Computed values

CsTaF6 (R-3m) was studied in r2SCAN meta-GGA, where its shear modulus equals 6 GPa and its Young's modulus equals 17 GPa.
Within r2SCAN meta-GGA, triclinic Ti10O19 (P-1, no. 2) is found to have a shear modulus of 100 GPa and a Young's modulus of 259 GPa.
monoclinic Cs2Rb2BaSrTh2O8 (P2, no. 3) was studied in r2SCAN meta-GGA, where its shear modulus equals 31 GPa and its Young's modulus equals 80 GPa.
monoclinic MgCl2·2H2O (C2/m, no. 12) was studied in r2SCAN+rVV10, where its shear modulus equals 13 GPa and its Young's modulus equals 34 GPa.
Within r2SCAN meta-GGA, Pd6Sn2B (Fm-3m) is found to have a shear modulus of 30 GPa and a Young's modulus of 84 GPa.
Within r2SCAN meta-GGA, Cs2AuSi (I-42m) is found to have a shear modulus of 3 GPa and a Young's modulus of 7 GPa.
Within r2SCAN+rVV10, monoclinic SiTeS (P2_1/c, no. 14) is found to have a shear modulus of 7 GPa and a Young's modulus of 18 GPa.
Within r2SCAN meta-GGA, hexagonal LuZr2TaPbC3 (P-6m2, no. 187) is found to have a shear modulus of 104 GPa and a Young's modulus of 256 GPa.
Within r2SCAN meta-GGA, orthorhombic LaGdUO6 (Imm2, no. 44) is found to have a shear modulus of 42 GPa and a Young's modulus of 116 GPa.
hexagonal V3Se4 (P6_3/m, no. 176) was studied in DFT (PBEsol), where its shear modulus equals 45 GPa and its Young's modulus equals 115 GPa.
triclinic Au7SnRuSb7F48 (P1, no. 1) was studied in r2SCAN+rVV10, where its shear modulus equals 7 GPa and its Young's modulus equals 20 GPa.
PtCu3 (Pm-3m) was studied in r2SCAN meta-GGA, where its shear modulus equals 61 GPa and its Young's modulus equals 166 GPa.
tetragonal MgAl2O4 (I4_1/amd, no. 141) was studied in r2SCAN meta-GGA, where its shear modulus equals 121 GPa and its Young's modulus equals 300 GPa. Measurements on MgAl2O4 (Fd-3m) find a shear modulus of 106 GPa (294 K, impulse excitation of vibration). Measurements on MgAl2O4 (spinel, Fd-3m) find a Young's modulus of 238 GPa (ceramic, 5% porosity).
Within r2SCAN+rVV10, monoclinic YBi2ScO8 (C2, no. 5) is found to have a shear modulus of 59 GPa and a Young's modulus of 155 GPa.
Within r2SCAN meta-GGA, AlZr3Si2S3 (Pmmn) is found to have a shear modulus of 89 GPa and a Young's modulus of 218 GPa.
rhombohedral CuZr2N2S2 (R3m, no. 160) was studied in r2SCAN meta-GGA, where its shear modulus equals 43 GPa and its Young's modulus equals 116 GPa.